Simulation summary

compound, symmetry, functional, ΔEf [eV/atom], experimental value
AgPb2, I4/mcm, r2SCAN meta-GGA, 0.02, -
K2NiF4-type cesium tetrachlorocadmate, "I4/mmm, tetragonal", r2SCAN+rVV10, -2.01, "formation enthalpy = -1326 kJ/mol (powder, 298.1 K, solution calorimetry)"
Na2TmTl5, "P4/mmm, tetragonal", r2SCAN meta-GGA, -0.17, -
RePtAl2, "Fm-3m, cubic", GGA-PBEsol, -0.53, -
Li2In3, "P-3m1, trigonal", r2SCAN meta-GGA, -0.23, -
LuPd2Au, "P42/mmc, tetragonal", r2SCAN meta-GGA, -0.91, -
Y2TiSiO7, Cm, r2SCAN meta-GGA, -3.55, -
Lu2Ni12P7, "P-6, hexagonal", r2SCAN meta-GGA, -0.80, -
bismuth triborate (BiB3O6), "Pca21, orthorhombic", HSE06 hybrid DFT, -2.20, -
K3SeF, "Pnma, orthorhombic", r2SCAN+rVV10, -1.98, -
TlNbSeBr4, "C2, monoclinic", r2SCAN meta-GGA, -0.98, -
calcium pyrovanadate (Ca2V2O7), "C2/m, monoclinic", r2SCAN meta-GGA, -3.02, Ca2V2O7 (P-1): formation enthalpy = -3088.6 kJ/mol (298 K)
Ca3Sb, "P63/m, hexagonal", r2SCAN meta-GGA, -0.64, -
NaAcS2, "P63/mmc, hexagonal", r2SCAN meta-GGA, -2.07, -
LaTcN2, P4/mmm, GGA-PBE, -0.88, -
NaRuAs, "P4/nmm, tetragonal", r2SCAN meta-GGA, -0.50, -
YPt2Al2, I4/mmm, GGA-PBEsol, -1.10, -
PdCuBe3Al, R3m, r2SCAN meta-GGA, -0.40, -
Sr2H2S3, P-3m1, HSE06+D3, -1.43, -
CaPdN, P4/mmm, r2SCAN+rVV10, -0.36, -
LaZrOS2, Pnma, r2SCAN+rVV10, -2.68, -
CaAg3O4, "Pm-3n, cubic", r2SCAN meta-GGA, -0.97, -
KHgSn, P63/mmc, r2SCAN+rVV10, -0.20, -
LiInBi, "F-43m, cubic", r2SCAN meta-GGA, -0.24, -